With revPBE+D3(BJ), we obtain for a neutral Cu vacancy (site 2 of 4) in Mg3Cu5 [C222] (32-atom cell, Mg-rich) (remark: doubtful: it includes the strain energy of another functional's geometry) an E_form of 1.18 eV.
With r²SCAN+D3(BJ)-ATM, we obtain for NbTaK2O6 [#123] a calculated maximum bandgap in the neighbourhood of the Fermi energy of 2.012 eV and a calculated energy separation between the highest filled and lowest empty states of 2.012 eV. As measured, KTa0.5Nb0.5O3 (alloy) has a band gap of 3.6 eV.
With PBE, we obtain for the (010) surface plane of In2SbBi [#11] (4.8 Å thick) a workfunction of 4.10 eV.
Calculations on Sb substituting for Pb in Ba2HfPbO6 [P4/mmm] (1 in 4) with optB86b-vdW (remark: doubtful: it includes the strain energy of another functional's geometry) yield a ΔE_sub of -2.08 eV.
With rVV10, we obtain for a 2D sheet of ScGe2SbS5 [#156] (number of layers: 1) an energy of cleavage of 0.43 J/m2.
With PET-MAD-S 1.6 (machine-learned potential), we obtain for Na2ZnHgH6 [Fm-3m] an E_form of 0.04 eV/atom.
With LAK, we obtain for a neutral Zr vacancy in ZrW2 [I41/amd] (under -2.4% of biaxial strain in the (001) plane, 24-atom cell, W-rich) (remark: doubtful: it includes the strain energy of another functional's geometry) an E_form of 6.13 eV.
With PBEsol, we obtain for a (0001)-oriented slab of AuMg3 (t ≈ 13 Å, outermost Mg atoms replaced with In) a workfunction of 4.22 eV.
With r2SCAN, we obtain for InAlAsBi [#160] an average volume per atom of 30.2 Å3/atom.
With WC, we obtain for TiAl3-type Ga3Nb (remark: doubtful: it includes the strain energy of another functional's geometry) an E_form of -0.34 eV/atom.
With PBE+D3(BJ), we obtain for the (001) surface of GeSiO4 [P21] (21.4 Å film) an ionization potential (IP) of 8.06 eV.
With PBEsol, we obtain for a 2D sheet of BiSbTe3 a cell parameter a of 4.278 Å, a cell length b of 7.431 Å and an out-of-plane distance between the outermost atoms of 7.432 Å.
With HSEsol, we obtain for the (110) surface plane of rocksalt AlN (7.2 Å thick) a calculated bandgap energy of 1.91 eV. Experimentally, bulk AlN (hexagonal, P63mc) has a band gap of 6.0 eV.
Calculations on SrMgO4 [P21/c] with SevenNet-0 (machine-learned potential) yield a Debye temperature derived from elastic moduli of 347.0 K.
Calculations on the (11-20) surface plane of SnGe2SeTe2 [#156] (4.2 Å thick) with PBE yield an ionization potential (IP) of 4.76 eV.
With MACE-MPA-0 (machine-learned potential), we obtain for ScGa2AlO6 [R3] an E_form of -2.67 eV/atom.
With PBEsol, we obtain for Ru2FeSn [Fm-3m] a magnetic moment of 1.03 μ_B/atom. In experiments on Ru2FeSn (Fm-3m), the saturation moment per atom is 0.825 μB (Heusler, 77 K, in a field of 7 kOe).
With LAK, we obtain for Mo replacing Hf in Hf2Al4C5 [#12] (1 out of 6) (remark: doubtful: it includes the strain energy of another functional's geometry) a ΔE_sub of 2.62 eV.
Calculations on Sn substituting for Si in diamond cubic Si [Fd-3m] (1 in 54) with LDA yield a calculated maximum bandgap in the neighbourhood of the Fermi energy of 0.525 eV and a calculated energy separation between the highest filled and lowest empty states of 0.525 eV. Experiment gives undoped Si (diamond cubic, Fd-3m) a band gap of 1.12 eV (300 K, absorptance spectroscopy with Tauc analysis).
With PBEsol, we obtain for B replacing Si in PbSiGe2 [#115] (1 out of 8) a DOS near E_F (about ±0.4 eV) of 0.182 states/eV per atom.
With LDA, we obtain for the (10-10) surface of wurtzite AlAs [P63mc] (3.5 Å film) a surface energy γ of 0.68 J/m2.
Calculations on B1 NaCl with PBEsol yield a Hill shear modulus of 15.62 GPa, an E_Hill of 39.27 GPa, a C11 of 57.66 GPa, a C12 of 11.55 GPa, a C44 of 11.99 GPa and a highest Γ-point phonon frequency of the simulation cell of 193.7 1/cm. Experiment gives NaCl (Fm-3m) a shear modulus of 15 GPa (cubic, polycrystal, 293 K), a Young's modulus of 38 GPa (polycrystal, 298 K), a C11 of 49.36 GPa (NaCl type, single crystal, 300 K), a C12 of 13 GPa (rock-salt, 298 K) and a C44 of 12.8 GPa (B1 rocksalt, 300 K, earlier experiment).
With MS2, we obtain for the (0001) surface of hcp Zn [P63/mmc] (7.4 Å film) a workfunction of 4.41 eV. Experiment gives it a work function of 4.26 eV ((0001) face, photoelectric).
With HSE06, we obtain for MgGeAsP [#24] (remark: doubtful: it includes the strain energy of another functional's geometry) a MgGeP2–MgGeAs2 mixing energy (I-42d endmembers as reference) of 4.855 meV per atom.
Calculations on the (010) surface of SiGe2N4 [P21/m] (7.6 Å film) with PBEsol yield an ionization potential (IP) of 5.92 eV.
Calculations on a 2D sheet of BN [#187] (number of layers: 1) with HSE06 yield an ionization potential (IP) of 6.64 eV.
Calculations on CuRb3O2 [#14] with MACE-MPA-0 (machine-learned potential) yield an E_form of -1.10 eV/atom.
Calculations on a (010)-oriented slab of Al2GaP3 (slab thickness ca. 12 Å, Miller indices {110} in the underlying cubic lattice, As substitution at the outermost P positions) with RPBE+D3 yield a calculated smallest direct gap of 1.754 eV.
With optB86b-vdW, we obtain for the (110) surface plane of BiLi [#123] (7.1 Å thick) (remark: doubtful) a workfunction of 4.42 eV.
Calculations on Ge replacing Al (site 3 of 4) in Al4TaTi [#38] (1 out of 24) with LDA yield a DOS near E_F (about ±0.4 eV) of 0.464 states/eV per atom.
Calculations on the (10-10) surface plane of FeCrSb2 [#164] (6.8 Å thick) with PBEsol yield a calculated bandgap energy of 0.00 eV.
With PBEsol, we obtain for TiHfCN [R-3m] an E_form of -1.42 eV/atom.